First-principles data

Fe3RuNi8 (C2/m)
functional: PBEsol
calculated E<sub>gap</sub>: 0.00 eV

TlSc<sub>3</sub>O (Pm-3m, no. 221)
functional: r²SCAN
E<sub>f</sub>: -1.56 eV atom⁻¹

Sn<sub>4</sub>Mn<sub>3</sub>PdY<sub>2</sub> (P-4m2, no. 115)
functional: r²SCAN
calculated E<sub>gap</sub>: 0.00 eV

β-lithium orthotantalate, -2% [100] uniaxial strain
functional: BEEF-vdW
calculated E<sub>gap</sub>: 4.75 eV
experimental value: unstrained Li3TaO4 (C2/c): smallest direct gap = 4.85 eV (diffuse reflectance)

NbW3S7Se (P3m1), at 1 GPa
functional: rev-vdW-DF2
near-Fermi-level density of states (DOS, window half-width ≈ 0.4 eV): 0.218 states/eV per atom

D019 SnNi<sub>3</sub>, +2% [11-20] uniaxial strain
functional: PET-MAD-S 1.6 (machine-learned potential)
volume: 12.6 Å^3/atom
experimental value: unstrained SnNi3 (P63/mmc): volume = 12.89 Å³/atom (diffraction)

ordered Cd<sub>0.6</sub>Hg<sub>0.4</sub>S<sub>0.2</sub>Se<sub>0.8</sub> (R3m, no. 160), uniaxial [0001] strain of +2%, laterally clamped
functional: Stillinger-Weber (force field)
E<sub>strain</sub>: 3.227 meV atom⁻¹
axial stress under uniaxial loading (tensile positive): 1.879 GPa

ordered Sc<sub>3</sub>As<sub>2</sub>Te<sub>0.5</sub>S<sub>0.5</sub> (C2/m, no. 12), -2% [001] uniaxial strain
functional: PBEsol
near-Fermi-level density of states (DOS, window half-width ≈ 0.4 eV): 0.338 states/eV per atom
E<sub>strain</sub>: 3.401 meV atom⁻¹
axial stress under uniaxial loading (tensile positive): -2.646 GPa

TlVF8 (Amm2)
functional: r²SCAN
effective mass of electrons: 0.56 m₀

SnBa<sub>3</sub>S<sub>4</sub> (Pmm2, no. 25)
functional: SevenNet-0 (machine-learned potential)
shear modulus (VRH average): 16.02 GPa
Young's modulus (Voigt–Reuss–Hill average): 41.79 GPa
polycrystalline Poisson's ratio ν (Hill average): 0.304
v<sub>L</sub> (polycrystal): 3.652 km s⁻¹
transverse acoustic velocity v<sub>T</sub> in polycrystalline form: 1.939 km s⁻¹
Debye characteristic temperature from elastic data: 203.0 K

Ga<sub>2</sub>Ni<sub>2</sub>Se<sub>5</sub> (P-3m1, no. 164)
functional: LDA
remark: without LO-TO splitting
ω<sub>max</sub>(Γ): 300 cm⁻¹

AuCuNiSr (Pm, no. 6), (100) plane strained biaxially by +0.5%
functional: HSE06
calculated E<sub>gap</sub>: 0.00 eV